DFT results

[r²SCAN] MnNi2Zn2 intermetallic (space group P4/m, #83): crystallographic density Dx = 8.32 g/cm^3, formation energy ΔEcp relative to the most competing phases = 22 meV per atom, cohesive energy = 3.32 eV per atom, density of states at the Fermi energy = 0.30 per eV per atom
[r2SCAN+rVV10] Pb(SCN)Cl (space group Pnma): K0 = 36 GPa
[DD-r2SCANH with spin-orbit coupling] TlAgTeO3 (space group Iba2, #45): calculated band gap = 3.7 eV
[r²SCAN] Hf4Ni4Ir3Pt5 intermetallic (space group Cmmm, #65): volume per atom = 15 Å³ per atom
[r2SCAN+rVV10] RuB2 (space group Pmmn): calculated band gap = 0.0 eV [expt.: band gap = 0 eV (a metal, no gap)]
[r²SCAN] SrZnOSe (space group P63mc, #186): volume per atom = 21 Å³ per atom
[r²SCAN] quaternary Heusler MnFeCoSi: formation enthalpy = -0.3 eV per atom
[r²SCAN] LaPt2AlSn intermetallic (space group P4/nmm, #129): crystallographic density Dx = 10.58 g/cm^3, formation energy ΔEcp relative to the most competing phases = 78 meV per atom, cohesive energy = 5.49 eV per atom, density of states at the Fermi energy = 0.59 per eV per atom
[r²SCAN] cobalt iron vanadium oxide CoFeVO4 (space group Imma, #74): maximum local magnetic moment = 3.53 Bohr magnetons, saturation magnetization = 0.00 T, E(lowest non-FM order) − E(FM) = -206 meV per magnetic atom
[GGA-PBE] HoPd2Ge (space group Pnma) (remark: 4f levels left out): calculated band gap = 0.0 eV
[GGA-PBEsol] Nb6Co8Be8Al7 intermetallic (space group Fm-3m, #225): calculated band gap = 0.0 eV
[r²SCAN] Ca3CuO2F4 (space group P4/mmm, #123): crystallographic density Dx = 3.82 g/cm^3, formation energy ΔEcp relative to the most competing phases = 8 meV per atom, cohesive energy = 5.28 eV per atom
[GGA-PBE] Ta5ReRu2Os2 intermetallic (space group R-3m, #166), spin polarization neglected: calculated band gap = 0.0 eV
[r2SCAN+U] lithium cobalt chromium oxide LiCo2CrO4 (space group P2/m, #10): crystallographic density Dx = 5.50 g/cm^3, formation energy ΔEcp relative to the most competing phases = 56 meV per atom
[r²SCAN] copper sulfate (space group Cmcm, #63), element: Li: average binding energy Eb of Li in the voids of the host lattice = 3.05 eV per atom, average Li insertion potential vs. Li metal = 3.05 V, volume expansion upon Li insertion = 14.7 %, lithium uptake in atoms per formula unit = 0.5, E_hull of the Li-filled phase (that phase excluded from the hull) = 50 meV per atom
[r²SCAN] LiCN (space group P63mc) (remark: without LO-TO splitting): top zone-centre optical mode = 2158 cm⁻¹
[r2SCAN+U+rVV10] thallium chromium chloride TlCrCl3 (space group Cc, #9): crystallographic density Dx = 4.87 g/cm^3, formation energy ΔEcp relative to the most competing phases = -11 meV per atom
[r2SCAN+D4] TeSe2 (space group P-3m1, #164): calculated minimum direct band gap = 0.20 eV
[GGA-PBE] Sc2PdPb (space group Fm-3m): calculated band gap = 0.0 eV
[r²SCAN] wolframite InTaO4 (space group P2/c): ion-clamped dielectric constant (r²SCAN) = 4.49
[r2SCAN's harmonic phonons] rock-salt calcium selenide: zero-point correction to Eg from r2SCAN phonons, excluding lattice expansion = -103 meV, phonon-induced bandgap shift ΔEg at T = 300 K (r2SCAN phonons, no thermal expansion) = -155 meV
[r²SCAN] V3Co (space group Pm-3n): magnetic moment per atom = 0.0 μ_B/atom
[r2SCAN+U] potassium chromium fluoride KCrF5 (space group Immm, #71): magnetic moment per atom = 0.0 μ_B/atom
[r²SCAN] Mn3CBi (space group Pm-3m, #221): crystallographic density Dx = 8.66 g/cm^3, formation energy ΔEcp relative to the most competing phases = 108 meV per atom, cohesive energy = 3.87 eV per atom, density of states at the Fermi energy = 0.54 per eV per atom